Computed values

[r2SCAN+U] CuBaO₂ (101) in Cmcm: surface energy = 0.64 J/m2
[r²SCAN] MoLaO₅ in P2₁/c: density = 4.56 g/cm³, energy above competing phases = 59 meV/atom, cohesive energy = 6.03 eV/atom
[r²SCAN] SrMo2O7 in R-3m: shear modulus = 4 GPa, Young's modulus = 11 GPa
[r2SCAN+rVV10] InAgSeS in I2₁2₁2₁: volume = 25.8 Å³/atom
[r²SCAN] Sc3Zr7W2N12 in C2/m: formation energy = -1.71 eV/atom
[PBEsol] HfAl2Ge in I4/mmm, (110) surface: surface energy = 1.39 J/m2
[HSE06] half-Heusler TiNiGe in F-43m: computed band gap = 0.86 eV
[HSE06] Al₈YLa₇O₂₄ in Pm3̄m: magnetic moment = 0.00 μB/atom
[HSE06] Cs₅As₃O₁₀ in C2: computed least direct gap = 5.31 eV
[r2SCAN+D4] ScCl3 in P63/mmc: density = 2.09 g/cm³, energy above competing phases = 121 meV/atom [measured: ScCl3 (R-3): density = 2.4 g/cm³ (298 K)]
[LDA] NbSc₄Ge₃ (211) in I4/mcm: work function = 3.31 eV
[r²SCAN] Co2PdO4 in P-3m1: bulk modulus = 91 GPa
[PBEsol] CsCl-type ReTi: volume = 14.7 Å³/atom [measured: volume = 15.16 Å³/atom (diffraction)]
[DD-r2SCANH with spin-orbit coupling] Na₃HI₂ in C2/c: computed band gap = 6.49 eV
[r²SCAN] Ta₄SbS in P4mm: volume = 18.5 Å³/atom
[r²SCAN] CoU₆ in I4/mcm: volume = 19.2 Å³/atom
[r²SCAN] Zn₇GeS₈H₈Cl₈ in P1: shear modulus = 6 GPa, Young's modulus = 16 GPa
[r²SCAN] Na₂Nd₂CuB₃O₉ in Ima2 (remark: 4f levels left out): computed band gap = 2.29 eV
[r²SCAN] Sc₂MnSe₂S₂ in Cm: computed band gap = 1.07 eV
[r²SCAN] SnSrTe₂ in Pm, temperature: 300, doping: 20: complexity factor with 10²⁰ electrons per cm³ at 300 K = 1.9, ratio of the best axis's peak power factor with electrons at 300 K to the worst axis's at that doping = 4.5, complexity factor with 10²⁰ holes per cm³ at 300 K = 3.1, ratio of the best axis's peak power factor with holes at 300 K to the worst axis's at that doping = 13.8
[r²SCAN] Ni2Pt2H in R-3m: volume = 10.9 Å³/atom
[r2SCAN+rVV10] GaIn₃N₄ in P6₃mc: magnetic moment = 0.00 μB/atom
[the study of adsorption in HSE06 (starting from r2SCAN+rVV10's structures)] Ge₄Se₃S (001) in P1̄: adsorption energy of CO by HSE06 = 0.00 eV
[r²SCAN] tetragonal Mo5Si3 in I4/mcm, (321) surface: work function = 4.39 eV